Compound & Symmetry & Case & Functional & Remark & Result & lab value \\
\hline
indium monoantimonide-I & - & - & PBE & - & atomic volume 36.5 Å^3/atom & volume 33.98 Å³/atom (diffraction) \\
GeSb2Se4 & R-3m & - & optB86b-vdW & doubtful & DOS near E$_F$ (about ±0.2 eV) 0.233 states/eV per atom & - \\
CsCdBr3 & P63/mmc & +1% uniaxial strain along [0001] & PBEsol & - & electron band mass 0.31 m0 & - \\
ordered Na$_{0.5}$Li$_{0.5}$NbO$_3$ & R3 & - & r²SCAN & - & computed E$_g$^dir 4.520 eV & - \\